Calculations on brannerite CdV₂O₆ (+3% biaxial strain parallel to (010)) with PET-OMat-S (machine-learned potential) yield a volume of 13.0 Å^3/atom. Experimentally, unstrained CdV2O6 (C2/m) has a volume of 12.01 Å³/atom (diffraction).

With DFT (LDA), we obtain for MgPbCSe (space group R3m) a D(E) averaged from about 0.2 eV below to about 0.2 eV above E_F of 0.270 states/eV per atom and an average v_F of 2.762 10⁵ m/s.

With rSCAN, we obtain for cubic Laves phase ZrCo₂ (spin-unpolarized) a D(E) averaged from about 0.2 eV below to about 0.2 eV above E_F of 1.252 states/eV per atom.

With revTPSS, we obtain for Ca1 O6 Sn2 Sr1 (space group P4/mmm) a theoretical E_g (direct) of 2.792 eV.

With DFT (r2SCAN), we obtain for As4 Cs1 F13 (space group I4̄) a formation enthalpy of -2.40 eV per atom.

With DFT-PBEsol, we obtain for Ga5P2AsSb2 (space group Cm) (-3% uniaxial strain along [001]) (remark: doubtful: the gap is so narrow that the bands may be inverted) a hole effective mass (harmonic mean over directions) of 0.121 m0.

Calculations on Al4 Co1 Th1 (space group Cmcm) with AM05 yield a theoretical band gap of 0.00 eV.

With r2SCAN+D3(BJ), we obtain for ordered Ga₀.₅Al₁.₅O₃ (space group R3̄) a theoretical band gap of 5.73 eV. Experimentally, Ga0.5Al1.5O3 (alloy, R-3c) has a band gap of 7.88 eV (film, XPS energy-loss onset).